Calculated properties

Mg$_4$PdGa [I422] by HSE12s+SOC -> N(E) within ~0.2 eV of E$_F$ 0.281 states/eV per atom
MoRuAg [I4mm] by HSE12s -> elastic stiffness constant C$_{13}$ 118.8 GPa, elastic stiffness constant C$_{33}$ 212.0 GPa, elastic stiffness constant C$_{44}$ 83.94 GPa, ν$_{VRH}$ 0.288, polycrystalline longitudinal elastic wave velocity v$_l$ 5.002 km/s, S-wave velocity of the polycrystalline material 2.727 km/s
BeMg$_2$ZnTe$_4$ [P$\bar{4}$2m] by r2SCAN -> volume 29.5 Å³ per atom
NbOCl$_2$Br [C2/m], at 2 GPa by rVV10 -> calculated energy gap 2.02 eV
ordered Cs$_{0.5}$K$_{0.25}$Rb$_{0.25}$CaSb [I4mm] by r2SCAN -> D$_{calc}$ 3.414 g/cc, mean NN distance 3.386 angstrom, length of lattice vector a 7.654 angstrom, c lattice constant 17.23 angstrom, average bond length from Rb to its 14 closest atoms 4.255 angstrom, average bond length from K to its 14 closest atoms 4.240 angstrom
SnPbGe$_3$Si$_3$ [Pm] by PET-OMAD-S (machine-learned potential) -> lowest zone-center optical phonon frequency (negative if imaginary) 39.73 cm^-1
Mg$_2$Sc$_2$Cu [I4/mmm], -1.5% uniaxial strain along [100] by r2SCAN (remark: doubtful: two programs disagree under PBEsol) -> c lattice constant 19.49 angstrom
WC-type molybdenum phosphide, +1.2% shear strain between [11-20] and [0001] by r2SCAN -> calculated energy gap 0.00 eV [measured: unstrained MoP (P-6m2): band gap = 0 eV (a metal, no gap)]
LiAg$_3$I$_4$ [I$\bar{4}$2m] by HSE06 -> calculated energy gap 3.09 eV
Ga$_2$InAsSb$_2$ [Imm2], +4.5% uniaxial strain along [001], other dimensions held by r2SCAN (remark: without LO-TO splitting) -> highest-frequency Γ mode without LO–TO splitting 220 cm^-1
Sc$_2$RuMg$_2$ [I4/mmm] by PBEsol -> formation energy from the elements -0.31 eV per atom
magnesium telluride [P$\bar{3}$m1] by r2SCAN+D3(BJ) -> D$_{calc}$ 3.850 g/cc, mean NN distance 2.777 angstrom, length of lattice vector a 4.641 angstrom, c lattice constant 7.023 angstrom, Mg-site bond length averaged over the 7 nearest neighbours 3.078 angstrom [measured: MgTe (phase not stated): density = 3.86 g/cm³]
Na3SbSe4 [I-42m] by r2SCAN+SOC -> volume 32.8 Å³ per atom [measured: Na3SbSe4 (I-43m): volume = 26.38 Å³/atom (diffraction)]
ordered AlP$_{0.8}$Sb$_{0.2}$ [I$\bar{4}$] by PBEsol -> ε(0) 11.4
ZrPtNi$_4$ [F$\bar{4}$3m] by EAM (force field) -> volume 12.7 Å³ per atom
Cd2Zn3S2Te3 [R3m], at 1 GPa by HSE06 -> calculated smallest valence-to-conduction band gap at the same k-point 0.956 eV